We ran PET-OMat-S (machine-learned potential) on 2H-CuAlO₂ [P6₃/mmc] (-1.2% biaxial strain in the (0001) plane) and found that its volume per atom is 10.0 Å³ per atom. Measurements on unstrained CuAlO2 (P63/mmc) find a volume of 9.99 Å³/atom (diffraction).

When Sr₂HfNbO₆ [P4/mmm] is calculated with PBE, the volume per atom is 13.9 Å³ per atom.

When BaPtSb [P6̄m2] is calculated with PET-MAD-S 1.6 (machine-learned potential), the volume per atom is 29.8 Å³ per atom.

When Ga₂In₃N₄As [Imm2] is calculated with r2SCAN, the volume per atom is 15.8 Å³ per atom.

When IrTe₂ [C2/m] (-1% biaxial strain in the (001) plane) is calculated with PET-MAD-S 1.6 (machine-learned potential), the volume per atom is 24.2 Å³ per atom. Experiment gives unstrained IrTe2 (C2) a volume of 23.77 Å³/atom (100 K, diffraction).

We ran PW91 on Ru₆Ge₂Si [P6̄] (+0.5% biaxial strain in the (0001) plane) and found that its volume per atom is 14.4 Å³ per atom.

We ran SevenNet-0 (machine-learned potential) on Cu2ZnSnSe4 [I-42m] (+0.8% biaxial strain in the (001) plane) and found that its volume per atom is 24.0 Å³ per atom. In the lab, unstrained Cu2ZnSnSe4 (I-42m) shows a volume of 22.93 Å³/atom (diffraction).

We ran PBEsol on ordered Cd₀.₅Zn₀.₅C₂N₂S₂ [I4̄] (+2.4% uniaxial strain along [001]) and found that its volume per atom is 20.7 Å³ per atom.

We ran PBE+U on SrNiInF7 [C2/c] and found that its volume per atom is 13.6 Å³ per atom.

We ran WC on Na5LiS6 [Amm2] (+1.6% biaxial strain in the (010) plane) and found that its volume per atom is 22.0 Å³ per atom.

We ran r2SCAN on ordered Ba₀.₅Sr₀.₅Hf₀.₅Ti₀.₅O₃ [F4̄3m] and found that its volume per atom is 13.2 Å³ per atom.

We ran r2SCAN on CoPd₃Ge₂Si₂ [Pm] and found that its volume per atom is 14.6 Å³ per atom.

We ran PBEsol on C15 TiCo2 [Fd-3m] (-3% uniaxial strain along [001]) and found that its volume per atom is 11.7 Å³ per atom. When unstrained TiCo2 (Fd-3m) is measured, the volume is 12.55 Å³/atom (diffraction).

When Pd4GePb [P-6m2] is calculated with SevenNet-l3i5 (machine-learned potential), the volume per atom is 16.9 Å³ per atom.

We ran PBEsol on Mn2Ta2O7 [Fd-3m] (remark: not the ground state) and found that its volume per atom is 12.1 Å³ per atom.

When LiSrGaP2 [I-4m2] is calculated with PBEsol, the volume per atom is 19.2 Å³ per atom.

We ran r2SCAN on RbAgCl2 [P-3m1] and found that its volume per atom is 27.4 Å³ per atom.

We ran PBE on LuCuSn [P6₃mc] and found that its volume per atom is 21.2 Å³ per atom.

When BaPbTi₂O₆ [I4mm] is calculated with PBEsol, the volume per atom is 12.7 Å³ per atom.

We ran PBE on NbW3 [Fm-3m] and found that its volume per atom is 16.5 Å³ per atom.

When NiSi2 [Fm-3m] is calculated with PBE, the volume per atom is 13.5 Å³ per atom. As measured, it has a volume of 13.17 Å³/atom (diffraction).

When YPtSb [F-43m] (-2% biaxial strain in the (001) plane) is calculated with PBEsol, the volume per atom is 22.7 Å³ per atom. When unstrained YPtSb (F-43m) is measured, the volume is 23.05 Å³/atom (diffraction).

When GaAlS₃ [Pmn2₁] is calculated with PBE+D3(BJ), the volume per atom is 22.2 Å³ per atom.

We ran PBE+D3(BJ) on BaBiS₂Br [I4mm] and found that its volume per atom is 32.0 Å³ per atom.